DFT results

PET-OMat-S+D3(BJ) (machine-learned potential) predicts that TeSbBr (space group P3m1) has a formation energy of -0.5 eV per atom.

When YTaO4 (P2/c) is measured, the optical gap is 5.1 eV (at an unstated temperature, from absorption and luminescence, on a powder). HSE06 predicts that M'-yttrium tantalate (+1.5% [010]/[100] shear strain) has a calculated band gap of 5.8 eV.